Calculated properties

Be2Fe [P6_3/mmc]
functional: r2SCAN
atomic volume: 9 Å³ per atom

ScLaN2 [R-3m]
functional: r2SCAN
atomic volume: 15 Å³ per atom

Mn5AlB6 [Pmmm]
functional: r2SCAN
atomic volume: 9 Å³ per atom

Li4Cd2Sn2SeS7 [P1]
functional: r²SCAN+rVV10
atomic volume: 23 Å³ per atom

MnSiTe3 [P-31c]
functional: r2SCAN
atomic volume: 29 Å³ per atom

As6S5 [P1], no spin
functional: r²SCAN+rVV10
atomic volume: 26 Å³ per atom

AlGaS3 [R3m]
functional: r²SCAN+rVV10
atomic volume: 20 Å³ per atom

Ta6AlBi [I4/mmm]
functional: r2SCAN
atomic volume: 20 Å³ per atom

Rb2Si4O9 [P-1]
functional: MS2
atomic volume: 17 Å³ per atom

In2Zn23O26 [Amm2]
functional: r2SCAN
atomic volume: 12 Å³ per atom

Sn7Cs24As2Te22Se [P1], ISPIN = 1
functional: HSEsol
atomic volume: 45 Å³ per atom

barium disulfide [P6_3/mmc]
functional: HSE06+D3
atomic volume: 33 Å³ per atom
measured: BaS2 (C2/c): volume 29.04 Å³/atom (diffraction)

SrSc2Te4 [Pnma]
functional: r²SCAN+rVV10
atomic volume: 31 Å³ per atom

Sn3InRh2 [Fmm2]
functional: r2SCAN
atomic volume: 20 Å³ per atom

Cu4LiO8 [C2/m]
functional: r2SCAN
atomic volume: 11 Å³ per atom

ZrTmKSe4 [P2_1/c]
functional: r²SCAN+rVV10
atomic volume: 26 Å³ per atom